formula  symmetry  system  theory  remark  result  measured
cubic barium difluoride  -  (111) surface plane, 7.2 Å thick film  PBE  -  surface energy 0.27 J/m2  surface energy 0.28 J/m² (single crystal, (111) face, low temperature, cleavage)
carbon  #166  2D slab, 3L  LDA  -  work function 4.52 eV  C (graphene, P63/mmc): work function 4.34 eV (monolayer, film)
Pt2Ga3  #164  Sn substituting for Ga (Sn_{Ga}) (11-fold site), 16.7% Sn substitution  r2SCAN+rVV10  -  density of states within about 0.4 eV of the Fermi level 0.179 states/eV per atom  -
Ga2SeS  P3m1  Zn substituting for Ga (site 4 of 8), 4.17% Zn  PBE+D3(BJ)  doubtful  net spin moment of the cell 0.124 μB; largest spin moment on one atom 0.013 μB  -